hybrid DFT (HSE06) run on RuCu3 in Pm-3m, #221 finished: lowest q = 0 optical phonon frequency ν_opt (minus sign if imaginary) = 161.1 cm-1
hybrid DFT (HSE06) run on HfThCl8 in I-4m2, #119, +1.5% biaxial strain in the (110) plane, other dimensions held finished: computed Eg (direct) = 4.684 eV
DFT (PBEsol) run on CaY3Pt4Cd2 in C2, #5 (remark: without LO-TO splitting) finished: highest-frequency Γ mode without LO–TO splitting = 226 cm-1
hybrid DFT (HSE06) run on β-BeO, +1% uniaxial strain along [110] finished: atomic volume = 7.1 Å3/atom; vs measured: unstrained BeO (P42/mnm): volume = 6.97 Å³/atom (diffraction)
BLYP+U run on BeZn2S3 in Imm2, #44 finished: lowest q = 0 optical phonon frequency ν_opt (minus sign if imaginary) = 93.92 cm-1, average electronic part of the relative permittivity = 5.566, static refractive index n(0) averaged over directions = 2.359
SevenNet-0 (machine-learned potential) run on YIn5Bi2O14 in C2/m, #12 finished: elastic Debye temperature θD = 367.0 K
PET-MAD-S 1.6 (machine-learned potential) run on TaGeSe2 in P-6m2 finished: polycrystalline shear modulus in the Voigt-Reuss-Hill approximation = 24.64 GPa, Young's modulus (Voigt–Reuss–Hill average) = 65.53 GPa, second-order elastic constant C11 = 111.2 GPa, second-order elastic constant C12 = 31.11 GPa, second-order elastic constant C13 = 32.85 GPa, second-order elastic constant C33 = 171.8 GPa
DFT (r2SCAN) run on LuSeF in P-6m2, #187 finished: ΔEf = -3.05 eV/atom
HSE12s run on V2GaC in R-3m, #166 (remark: doubtful: it includes the strain energy of another functional's geometry) finished: energy relative to the R3m phase = 76.74 meV/atom
PET-OMat-S (machine-learned potential) run on tetragonal PbTiO3 (remark: doubtful: it relaxed to a cell whose proportions differ from the given one's by over 8%) finished: atomic volume = 14.0 Å3/atom; vs measured: volume = 12.63 Å³/atom (diffraction)
PBEsol+DMFT run on BaRhCoP2 in I-4m2, #119, on the lattice of BaRhCoAs2 finished: largest paramagnetic-state d-shell local moment at long times = 0.369 μB, largest instantaneous d-shell moment m_inst = 1.452 μB, mass enhancement factor = 1.339
DFT (PBEsol) run on Ga7NAs6 in R3m, #160, on the lattice of Ga7NP6 finished: electronic density of states near the Fermi level (within about 0.4 eV) = 0.053 states/eV per atom
PBEsol+D3 run on ZnSiN2 in R3m, at 15 GPa finished: computed Eg (direct) = 1.155 eV
PBEsol+SOC run on Fe2RuCo3Ga6 in C2/m, #12 (remark: doubtful: the result may owe much to the strain of another method's geometry) finished: electronic density of states near the Fermi level (within about 0.4 eV) = 0.676 states/eV per atom, largest local magnetic moment (spin contribution) = 1.349 μB, maximum magnitude of the site-projected orbital moment = 0.042 μB
v2-sregTM run on NbNi3 in Pmmn, -2% uniaxial strain along [010] finished: electronic density of states near the Fermi level (within about 0.2 eV) = 0.633 states/eV per atom
DFT (r2SCAN) run on Ni4Mg3In5 in P-43m, on the lattice of Pt4Mg3In5 (remark: without LO-TO splitting) finished: highest-frequency Γ mode without LO–TO splitting = 197 cm-1
EV93 run on NaScIn2Cl6 in R3, #146 finished: computed electronic band gap = 3.12 eV
HSE03 run on Cu2IrHg in P4/mmm, #123 (remark: without LO-TO splitting) finished: highest-frequency Γ mode without LO–TO splitting = 203 cm-1
HSEsol run on MgZn5O6 in P-3m1, #164, at 6 GPa finished: atomic volume = 9.2 Å3/atom
DFT (r2SCAN) run on SnGeSeTe in R3m, #160, at 0.5 GPa finished: computed electronic band gap = 0.51 eV
DFT (r2SCAN) run on Ba2SbZnN in P4/mmm finished: ΔEf = -0.37 eV/atom
DFT (PBEsol) run on BeZnS2 in P-4m2 (remark: without LO-TO splitting) finished: highest-frequency Γ mode without LO–TO splitting = 568 cm-1
LDA+U run on AcCuOTe in P4/nmm, #129 finished: atomic volume = 20.5 Å3/atom
DFT (LDA) run on Ra2AuInO4 in P4/mmm, #123, +1.5% biaxial strain in the (110) plane, other dimensions held finished: computed electronic band gap = 0.77 eV
DFT (PBEsol) run on LuScSe2 in R3m, #160 (remark: without LO-TO splitting) finished: highest-frequency Γ mode without LO–TO splitting = 255 cm-1
MACE-MPA-0 (machine-learned potential) run on LaLuScMg3 in I4/mmm, #139 finished: bulk modulus B = 41 GPa
r2SCAN+D3(BJ)-ATM run on Al2Se5 in I4/m, +1% biaxial strain in the (001) plane finished: computed Eg (direct) = 2.134 eV
MACE-MPA-0 (machine-learned potential) run on Lu4Se3O4 in Amm2, #38 finished: ΔEf = -2.91 eV/atom
hybrid DFT (HSE06) run on Ba2AlTaO6 in Fm-3m, #225, +1.5% uniaxial strain along [001], other dimensions held finished: computed Eg (direct) = 4.712 eV
hybrid DFT (HSE06) run on Rb2TaSCl5 in I4mm, #107 finished: theoretical density = 3.431 g cm⁻³, average distance from each atom to its closest neighbor = 2.637 Å, a-axis length = 7.136 Å, cell length c = 10.67 Å, first-shell ⟨d⟩ at the Cl site = 2.437 Å
optB88-vdW run on BaTiN2 in I-42d (remark: doubtful: it includes the strain energy of another functional's geometry) finished: ΔEf = -1.48 eV/atom
WC run on KNa2P in Pmmn, #59, +1.5% biaxial strain in the (001) plane, other dimensions held finished: E(ε) − E(0) = 1.826 meV/atom, ⟨σ∥⟩ (tension positive) = 0.673 GPa